DFT results

At the PBE level, the (001) surface of FeS (Pnma) (5.6 Å film) (remark: doubtful) shows a surface energy of 0.3 J/m2.

At the PBEsol level, substitutional Pb on the Ag site in AgAl4 (P-6m2, no. 187) (Pb doping level: 25%) shows a lattice constant a of 2.928 Å, a lattice constant c of 23.23 Å, a mean distance from the doped site to its 12 nearest neighbours of 3.335 Å and a change in volume per atom of 5.658 %.

At the r2SCAN+D3(BJ)-ATM level, ScCuSi (P31m, no. 157) shows a density of states within about 0.4 eV of the Fermi level of 0.210 states/eV per atom.

At the PBE level, a (1 0 1) slab of AuTl2 (I4/mcm, no. 140) (9.1 Å thick film) shows a surface energy of 0.3 J/m2.

According to SevenNet-l3i5 (machine-learned potential), a (0 1 0) slab of Pt2Si (Pnma, no. 62) (7.3 Å thick film) has a surface energy of 1.3 J/m2.

According to PBE, a neutral Si monovacancy in cristobalite SiO2 (P4_12_12, no. 92) (supercell of 24 atoms, under oxygen-rich conditions) has a formation energy of 7.3 eV.

At the PET-OMat-S (machine-learned potential) level, CsRbPbSnCl6 (P2/m, no. 10) shows a volume of 35 Å³/atom.

At the PBEsol level, a neutral Se-on-Te antisite defect (site 1 of 2) in Zn5SSe2Te2 (Cm, no. 8) (30 atoms/cell) shows a theoretical widest gap near the Fermi level of 0.418 eV and a theoretical gap between filled and empty levels of 0.418 eV.

At the PBEsol level, cubic LuH2 shows a volume of 10 Å³/atom. In the lab, LuH2 (Fm-3m) shows a volume of 10.62 Å³/atom (diffraction).

At the r²SCAN level, a (0 0 1) slab of alpha-LaC2 (6.5 Å thick film) shows a density of states within about 0.2 eV of the Fermi level of 0.309 states/eV per atom.

According to r²SCAN, a neutral Bi-on-In antisite defect (next to 1 Bi and 3 P) in In2Al2P3Bi (Pm, no. 6) (32-atom simulation cell, with respect to the elemental phases) has a formation energy of 1.9 eV.

According to LDA, Ge5C3 (P-43m) has a shear modulus (Hill average) of 93.14 GPa, a Young's modulus (Hill average) of 229.4 GPa, a highest zone-centre vibration of the computed cell of 609.2 cm⁻¹, a Poisson's ratio (Hill average) of 0.232, a Vickers hardness (empirical estimate) of 14.06 GPa and a longitudinal speed of sound in a polycrystal of 6.773 km/s.